According to HSE06, Co3PtSi4 (R3) (remark: doubtful: it includes the strain energy of another functional's geometry) has a heat of formation of -0.34 eV atom⁻¹.
According to HSE06, Au2In3Ir (P4/mmm) (lattice parameters set to Mg3IrAu2 values) has a density of states within about 0.2 eV of the Fermi energy of 0.348 states/eV per atom.
According to LDA, paramontroseite VO2 (Pnma) (+1% biaxial strain in the (001) plane) has a density of states within about 0.4 eV of the Fermi energy of 0.563 states/eV per atom, a spin polarization near the Fermi level of 86.61 % and a largest atomic spin magnetic moment of 1.127 μ_B.
At the MVS level, K2Li2SeTe (P4mm) shows a me* of 0.35 mₑ.
At the PBEsol level, LiTlS (P3m1) shows a calculated band gap of 0.84 eV.
At the PET-OMAD-S (machine-learned potential) level, BaVBiO6 (P312) shows a stiffness matrix element C44 of 29.09 GPa, a polycrystalline Poisson's ratio ν (Hill average) of 0.338, an aggregate compressional wave velocity VP of 4.526 km/s, a transverse wave speed cT in a polycrystalline solid of 2.241 km/s and a Debye temperature derived from elastic moduli of 300.2 K.
At the PBEsol level, AlGaN2 (R3m) (biaxially strained by +1.6% in the (0001) plane, cell otherwise fixed) shows a static dielectric constant of 9.8.
According to PBEsol, InO8Sc3Sr2 (Cm) (ε_biax = +2.25% in the (100) plane) (remark: without LO-TO splitting) has a maximum zone-center phonon frequency (no LO-TO splitting) of 619 cm^-1.
According to PBEsol, InRhTe2 (R-3m) has a directionally averaged resistivity–mean free path product of 18.37 10⁻¹⁶ Ω m², a ρ0λ within the basal plane of 13.46 10⁻¹⁶ Ω m², a ρλ along the c-axis of 67.76 10⁻¹⁶ Ω m² and a polycrystalline Poisson's ratio ν (Hill average) of 0.443.
At the BEEF-vdW level, BaBi2Mn2 (I4/mmm) shows a largest atomic spin magnetic moment of 3.971 μ_B. In the lab, it shows an ordered moment of 3.83 μB (for Mn, at 4 K, by neutron diffraction, on a single crystal).
At the AM05 level, Ag2MgSe4Sn (I-42m) (ε_biax = +0.5% in the (100) plane) (remark: doubtful: the gap is so narrow that the bands may be crossed or inverted) shows a calculated band gap of 0.02 eV.
According to PET-OMat-S (machine-learned potential), RhPdCu6 (P4/mmm) has a V/N of 12.6 Å³ per atom.
At the r²SCAN level, AuCu I (+2% [110] uniaxial strain, lateral dimensions fixed) (remark: without LO-TO splitting) shows a maximum zone-center phonon frequency (no LO-TO splitting) of 183 cm^-1.
At the PBEsol level, MoO6Ra2Y (Fm-3m) (remark: without LO-TO splitting) shows a maximum zone-center phonon frequency (no LO-TO splitting) of 750 cm^-1.
According to r²SCAN, Pb2CdS2Se (P-3m1) (at 2 GPa) has a frequency of the lowest Γ-point optical mode (negative values denote imaginary frequencies) of 51.15 cm^-1, an average lattice thermal conductivity at 300 K of 1.162 W/(m K), a phonon thermal conductivity perpendicular to the c-axis at 300 K of 1.093 W/(m K), a κL along the c axis at 300 K of 1.299 W/(m K) and a mean κ_lat of the monoisotopic crystal at T = 300 K of 1.163 W/(m K).
According to vdW-DF3-opt2, LiIn2BiI6 (R3) has a heat of formation of -0.86 eV atom⁻¹.
At the PBEsol level, O8PbSi2Sn (Cmm2) shows a density of 6.857 g cm⁻³, a nearest-neighbor distance averaged over all atoms of 1.843 Å, a lattice parameter a of 6.348 Å, a b-axis lattice constant of 6.430 Å, a unit cell dimension c of 6.052 Å and a mean bond length between the Pb site and its 6 nearest neighbours of 2.126 Å.
At the PET-MAD-S 1.6 (machine-learned potential) level, I5InNa4 (Immm) shows a B0 of 17 GPa.
At the PBEsol level, BeSe2Zn (R3m) (remark: doubtful: it relaxed to a cell whose proportions differ from the given one's by over 8%) shows a static dielectric constant of 9.1.
According to rev-vdW-DF2, alpha-mercury sulfide (biaxially strained by +3% in the (0001) plane, cell otherwise fixed) has a ΔE vs. the undeformed cell of 4.863 meV per atom and a mean biaxial stress (tension positive) of 0.963 GPa.
At the HISS level, c-boron nitride (under uniaxial strain of +2.4% in the [001] direction) shows a frequency of the lowest Γ-point optical mode (negative values denote imaginary frequencies) of 1079 cm^-1.
According to r²SCAN, Ga2LaMn2 (I4/mmm) (remark: not the ground state) has a total magnetic moment per atom of 1.49 μB/atom.
According to HSEsol, AuCsS3 (C2/c) (remark: doubtful) has a me* of 0.86 mₑ.
According to HSE06, Pd3W (I4/mmm) (at 5 GPa) (remark: without LO-TO splitting) has a maximum zone-center phonon frequency (no LO-TO splitting) of 242 cm^-1.
At the PBEsol level, Y2NiGa (P4/mmm) (remark: doubtful) shows a Fermi-surface average of vF of 3.780 10⁵ m/s.
At the r²SCAN level, BeMg2O3 (Cc) (remark: doubtful) shows a hole effective mass (harmonic mean over directions) of 1.215 mₑ.
According to PBEsol, AlMoTiW (P4mm) has a B0 of 192 GPa.
At the HSE06 level, Ta3W2Zr (P4/mmm) (lattice parameters set to Ta3NbW2 values) shows a frequency of the lowest Γ-point optical mode (negative values denote imaginary frequencies) of 56.19 cm^-1.
At the HSE06 level, BaFScSi (P4/nmm) (ε_biax = +0.75% in the (100) plane) shows a frequency of the lowest Γ-point optical mode (negative values denote imaginary frequencies) of 57.99 cm^-1.
According to r²SCAN, A-lanthanum oxide has a max. Γ phonon freq. (computed cell) of 532.3 cm^-1.
At the WC level, As2Cl3F5Rb2 (P1) (remark: doubtful) shows a me* of 2.20 mₑ.
According to r²SCAN, BaYCuS3 (Cmcm) (+2.25% shear strain between [001] and [010]) (remark: without LO-TO splitting) has a maximum zone-center phonon frequency (no LO-TO splitting) of 318 cm^-1.